Computed values

CrS2 (Pa-3) by MACE-MPA-0 (machine-learned potential) => atomic volume 15.8 Å3/atom
Bi4Se3Te3 (C2/m, no. 12) by rev-vdW-DF2 => atomic volume 32.3 Å3/atom
AuNaTe4 (P2/c, no. 13) by DFT-r2SCAN => atomic volume 33.5 Å3/atom
trigonal Se (P3221), -1.6% biaxial strain in the (10-10) plane by PET-OMat-S+D3(BJ) (machine-learned potential) => atomic volume 25.0 Å3/atom [measured: unstrained Se (P3121): volume 26.10 Å³/atom (diffraction)]
Sn5Ge3 (Cm, no. 8), +3% uniaxial strain along [010] by DFT-PBEsol => atomic volume 30.4 Å3/atom
SbTe3 (R3m, no. 160), at 2 GPa by PET-MAD-S 1.6 (machine-learned potential) => atomic volume 30.1 Å3/atom
SrCaO2 (P-6m2, no. 187), +1% uniaxial strain along [1-100] by PET-OMAD-S+D3(BJ) (machine-learned potential) => atomic volume 14.6 Å3/atom
anti-NiAs-type NbN by DFT-r2SCAN => atomic volume 10.8 Å3/atom [measured: volume 10.55 Å³/atom (diffraction)]
zinc-blende GaP (F-43m) by DFT-r2SCAN => atomic volume 20.6 Å3/atom [measured: volume 20.24 Å³/atom (diffraction)]
HfTe (P-6m2, no. 187) by DFT (LDA) => atomic volume 22.2 Å3/atom
TaNb3O8 (Cmmm), +0.5% uniaxial strain along [001] by DFT-PBEsol => atomic volume 11.7 Å3/atom
TaNbW2Mo2 (Amm2, no. 38), +1% uniaxial strain along [010] by PET-OMAD-S (machine-learned potential) => atomic volume 16.2 Å3/atom
NaAlSiO4 (P63, no. 173) by DFT-r2SCAN => atomic volume 13.8 Å3/atom [measured: NaAlSiO4 (P32): volume 13.44 Å³/atom (300 K, diffraction)]
CuBi2O6 (P42/mnm, no. 136) by DFT-PBE => atomic volume 13.3 Å3/atom
EuVSe4 (I41/amd) by DFT-PBEsol => atomic volume 28.0 Å3/atom
TaNbO5 (P2/m), +0.5% biaxial strain in the (100) plane by DFT-PBEsol => atomic volume 12.3 Å3/atom
Nb2Mo2CN3 (P2/m, no. 10), +2% uniaxial strain along [010] by SevenNet-0 (machine-learned potential) => atomic volume 10.8 Å3/atom
Na2CrV3O8 (P1) by PBE+U => atomic volume 12.1 Å3/atom
SiO2 (Fddd, no. 70), +1% biaxial strain in the (001) plane by BLYP => atomic volume 14.5 Å3/atom [measured: unstrained SiO2 (P3121): volume 12.62 Å³/atom (diffraction)]
Li2TaNbO6 (C2, no. 5) by PET-MAD-S 1.6 (machine-learned potential) => atomic volume 11.8 Å3/atom
Nb2O5 (Pbam, no. 55) by DFT-PBEsol => atomic volume 17.2 Å3/atom [measured: Nb2O5 (C2/c): volume 11.91 Å³/atom (diffraction)]
8H-SiC by CHGNet 0.3.0 (machine-learned potential) => atomic volume 10.5 Å3/atom [measured: volume 10.34 Å³/atom (8-layer polytype, diffraction)]
Mn3Ag2Al5 (P4/mmm, no. 123) by DFT-PBEsol => atomic volume 14.1 Å3/atom
α-Sn (Fd-3m, no. 227) by RPBE => atomic volume 37.8 Å3/atom [measured: volume 34.19 Å³/atom (diffraction)]
InP (R-3m, no. 166) by DFT-r2SCAN => atomic volume 25.9 Å3/atom [measured: InP (F-43m): volume 25.27 Å³/atom (diffraction)]
Mn3Fe3Sn2 (P-6m2, no. 187) by DFT-PBEsol => atomic volume 13.2 Å3/atom
Hf2TiN3 (I4/mmm, no. 139) by PET-OMat-S (machine-learned potential) => atomic volume 11.1 Å3/atom
InBN2 (P3m1, no. 156) by PET-OMat-S (machine-learned potential) => atomic volume 10.8 Å3/atom
ReCl6 (R-3), -3% uniaxial strain along [0001] by r2SCAN+rVV10 => atomic volume 23.2 Å3/atom
Sr2NdV3O8 (C2/m) by PBE+U => atomic volume 13.5 Å3/atom
RbNi2As2 (I4/mmm) by SevenNet-0 (machine-learned potential) (remark: doubtful: it relaxed to a cell whose proportions differ from the given one's by over 8%) => atomic volume 20.9 Å3/atom
δ′-Ti2N, +0.75% biaxial strain in the (001) plane by GFN1-xTB (tight binding) => atomic volume 12.3 Å3/atom [measured: unstrained Ti2N (I41/amd): volume 12.58 Å³/atom (diffraction)]